According to PBE+D3(BJ), a two-dimensional crystal of Hf₂TiSe₆ [R-3] (1 layer) has a valence band maximum below the vacuum level of 5.25 eV.

At the PW91 level, LuF₃ [P-3m1] shows a theoretical minimum direct energy gap of 7.157 eV.

At the PET-OMat-S (machine-learned potential) level, ordered Ta₀.₇₅Nb₀.₂₅P [C2] shows a V/N of 16.0 Å3/atom.

According to PBE, HfZrSiGeO₈ [I-4m2] has a CBM effective mass of 0.65 m0.

According to PBE, TiNbLi₂ [P4/mmm] (remark: doubtful: the cell and its end members may not have kept one structure) has a mixing enthalpy with respect to Pm-3m NbLi and Pm-3m TiLi of -15.86 meV/atom.

According to optB88-vdW, a (0001)-oriented TaGe₂ surface [P6₂22] (9.1 Å film) has an E_vac − EF of 4.52 eV.

According to PBE, a slab cut parallel to the (11-20) plane of GaAlSbBi (about 9 Å thick (on the ordered crystal's own axes)) has a lattice parameter a of 7.752 Å, a cell length b of 7.754 Å, an average nearest-neighbor distance ⟨dNN⟩ of 2.712 Å and a thickness d from the bottommost to the topmost atom of 7.542 Å.

According to r2SCAN+rVV10, GeSb₂Se₂Te₂ [R3m] (remark: doubtful: it includes the strain energy of another functional's geometry) has a formation energy of 0.00 eV/atom.

According to MS2, a (10-10)-oriented HfN surface [P6₃/mmc] (5.5 Å film) has an E_vac − EF of 3.90 eV. In the lab, HfN (Fm-3m) shows a work function of 3.7 eV.

At the PBEsol level, novgorodovaite (CaCH₂O₃Cl) shows a lattice parameter a of 9.774 Å, a cell length b of 7.256 Å and a c of 6.921 Å. In experiments on it, b = 7.38 Å (single crystal, 297 K, single-crystal X-ray diffraction, on the paper's own axes).

According to HSE06@PBE, an antimony atom occupying a silicon lattice site (SbSi) in orthorhombic MgSiN₂ (12.5% Sb) has a theoretical largest eigenvalue gap in the neighborhood of the Fermi level of 2.605 eV, a theoretical energy of the lowest unoccupied state relative to the highest occupied state of 1.191 eV, a net magnetic moment of the simulation cell (spin only) of 1 Bohr magnetons and a highest spin moment of any atom of 0.138 Bohr magnetons. Experimentally, undoped MgSiN2 (Pna21) has a band gap of 5.6 eV (X-ray emission and absorption).

According to PBE, a (0001)-oriented hexagonal GdH₃O₃ surface (5.4 Å film) has a surface energy σ of 0.60 J m⁻².